zinc blende WC; revPBE; volume per atom 13.1 Å3/atom; vs experimental value: WC (P-6m2): volume = 10.38 Å³/atom (diffraction)
fluorite-type PtIn2; DFT-PBE; volume per atom 22.5 Å3/atom; vs experimental value: volume = 21.48 Å³/atom (diffraction)
rhombohedral CuInSSe (space group R3m, No. 160); PET-OMAD-S (machine-learned potential); volume per atom 22.1 Å3/atom
tetragonal PtCuAl4 (space group I422, No. 97); DFT-PBE; volume per atom 15.7 Å3/atom
orthorhombic HfTaCrN3 (space group Imm2, No. 44); DFT-PBEsol; volume per atom 10.3 Å3/atom
zinc blende SiC; PET-OMat-S (machine-learned potential); volume per atom 10.5 Å3/atom; vs experimental value: volume = 10.35 Å³/atom (diffraction)
orthorhombic Ba2SrZr2SnO9 (space group Cmmm, No. 65); DFT-PBEsol; volume per atom 14.3 Å3/atom
wurtzite InP (space group P63mc); DFT-PBE; volume per atom 26.5 Å3/atom; vs experimental value: InP (F-43m): volume = 25.41 Å³/atom (diffraction)
tetragonal W7Ta (space group P-4m2, No. 115); EAM (force field); volume per atom 16.8 Å3/atom
orthorhombic SrPbO3 (space group Imma, No. 74); LAK; volume per atom 15.3 Å3/atom; vs experimental value: SrPbO3 (Pnma): volume = 14.54 Å³/atom (diffraction)
tetragonal NaAg2SbS4 (space group I-42m, No. 121); PET-OMAD-S (machine-learned potential); volume per atom 24.5 Å3/atom
orthorhombic TiMo2Si6 (space group C222, No. 21); DFT-PBEsol; volume per atom 13.4 Å3/atom
Al; PBE+D3(BJ); volume per atom 15.7 Å3/atom; vs experimental value: volume = 16.41 Å³/atom (diffraction)
alpha-Ti; CHGNet 0.3.0 (machine-learned potential); volume per atom 17.4 Å3/atom; vs experimental value: volume = 17.66 Å³/atom (diffraction)
monoclinic ScVAs2Cl2 (space group Pm, No. 6); PBE+D3(BJ); volume per atom 21.2 Å3/atom
CrSi2-type HfSn2; PET-MAD-S 1.6 (machine-learned potential); volume per atom 22.2 Å3/atom
rhombohedral PbHgSe2 (space group R3m, No. 160); r2SCAN+D3(BJ); volume per atom 32.7 Å3/atom
trigonal Cu3Zr2Zn (space group P-3m1, No. 164); SevenNet-0 (machine-learned potential); volume per atom 16.0 Å3/atom
monoclinic CdHgSTe (space group Cm, No. 8); Stillinger-Weber (force field); volume per atom 29.1 Å3/atom
orthorhombic Ta3Ge2Si4 (space group C222, No. 21); DFT-PBE; volume per atom 15.2 Å3/atom
trigonal MgCd2O3 (space group P3m1, No. 156); DFT-PBE; volume per atom 15.3 Å3/atom
rhombohedral Cd5SSe2Te2 (space group R3m, No. 160); Stillinger-Weber (force field); volume per atom 29.5 Å3/atom
monoclinic Hf4Zr2C5N (space group Cm, No. 8); PET-OMat-S (machine-learned potential); volume per atom 12.6 Å3/atom
orthorhombic TiTaAl4 (space group Amm2, No. 38); SevenNet-l3i5 (machine-learned potential); volume per atom 16.1 Å3/atom
monoclinic BiSbSeTe2 (space group C2/m, No. 12); PET-OMat-S+D3(BJ) (machine-learned potential); volume per atom 30.7 Å3/atom
Co2Ni3CuAl6 (space group Pmm2); PET-OMat-S (machine-learned potential); volume per atom 12.1 Å3/atom
monoclinic Cd2Zn6S6TeSe (space group Pm, No. 6); BLYP+D3; volume per atom 23.0 Å3/atom
orthorhombic HfSi2 (space group Fddd, No. 70); PET-MAD-S 1.6 (machine-learned potential); volume per atom 16.0 Å3/atom; vs experimental value: HfSi2 (Cmcm): volume = 16.23 Å³/atom (diffraction)
CoNi (space group R-3m); DFT-PBEsol; volume per atom 10.4 Å3/atom
trigonal InAlAsSb (space group P3m1, No. 156); MACE-MPA-0 (machine-learned potential); volume per atom 29.7 Å3/atom
TiAl2 (space group I41/amd); SevenNet-l3i5 (machine-learned potential); volume per atom 15.9 Å3/atom; vs experimental value: TiAl2 (Cmmm): volume = 16.09 Å³/atom (diffraction)
monoclinic Ge2Si2N4SO (space group Cm, No. 8); DFT-PBE; volume per atom 13.5 Å3/atom